Computed values

SnPtS2Se2 (Pm), sheet, 3 layers / HSE / calculated band gap 1.22 eV
ordered Al₀.₇₅Ga₀.₂₅Te₀.₅Se₀.₂₅S₀.₂₅, atomically thin sheet / GGA-PBEsol / calculated band gap 1.27 eV
rhombohedral LiAuF₆ (101̄0) (R3̄), d_slab = 4.3 Å / GGA-PBE / calculated band gap 0.27 eV
monoclinic ordered Cd₀.₂₅Mg₀.₇₅O (Pm) / GGA-PBEsol / calculated band gap 1.71 eV
orthorhombic Pt₂GaSb (100) (Pmn2₁), d_slab = 5.7 Å / GGA-PBE / calculated band gap 0.00 eV
WZ InP (101̄0), d_slab = 3.6 Å / HSE06@PBE / calculated band gap 2.35 eV; vs expt.: InP (P63mc): band gap 1.42 eV (nanostructure, 300 K, photoluminescence)
tetragonal MgC₂ (001) (I4/mmm), d_slab = 8.4 Å / HSE06@PBE / calculated band gap 3.98 eV
tetragonal ordered ZnTe₀.₅S₀.₅ (P4̄m2) / HSE / calculated band gap 1.72 eV; vs expt.: ZnTe0.5S0.5 (alloy): band gap 2.36 eV
orthorhombic NbVO₅ (Pmn2₁) / r²SCAN / calculated band gap 2.03 eV
monoclinic ordered In₀.₇₅Al₀.₂₅N (Pm) / PBE0@PBE / calculated band gap 1.85 eV
trigonal ordered Ta₀.₅Nb₀.₅As₀.₅P₀.₅ (112̄0) (P3m1), d_slab = 5.1 Å / GGA-PBE / calculated band gap 0.00 eV
trigonal In₂CS (P3m1) / HSE / calculated band gap 0.49 eV
triclinic Li₈SeS₃O₁₆ (P1) / r²SCAN / calculated band gap 5.58 eV
MgSeO4 (Cmcm) / HSE / calculated band gap 4.87 eV
monoclinic OsNi₃B₄ (Pm) / GGA-PBEsol / calculated band gap 0.00 eV
tetragonal NiO (101) (P4₂/mmc), d_slab = 9.7 Å / PBEsol+U / calculated band gap 1.26 eV; vs expt.: bulk NiO (rock salt, Fm-3m): band gap 3.7 eV
β-Si₃N₄ (0001), d_slab = 4.4 Å / HSE06@PBE / calculated band gap 2.61 eV; vs expt.: bulk Si3N4 (amorphous): band gap 5.0 eV (stoichiometric)
tetragonal ordered MgS₀.₅Se₀.₅ (P4̄m2) / PBEsol0 / calculated band gap 4.40 eV
hexagonal ZrWN₂ (P6̄m2) / BLYP / calculated band gap 0.00 eV
rhombohedral InTe (R3m), atomically thin sheet, 1 layer thick / PBE+D3 / calculated band gap 1.62 eV; vs expt.: InTe (P63/mmc): band gap 1.8 eV (film, 2 layers, scanning tunnelling spectroscopy)
Zn2SSe (Pmc21), (010) surface, 13.4 Å film / PBE0@PBE (remark: doubtful: differences from other cells or methods may come from unequal k-meshes, smearings or other settings) / calculated band gap 3.53 eV
rhombohedral TiGaCl₆ (R3), atomically thin sheet, 2-layer / HSE / calculated band gap 2.13 eV
face-centered cubic Pt (110), d_slab = 5.6 Å / LDA / calculated band gap 0.00 eV; vs expt.: bulk Pt (Fm-3m): band gap 0 eV (a metal, no gap)
zincblende InN / TPSS / calculated band gap 0.00 eV; vs expt.: band gap 0.61 eV (zincblende, direct)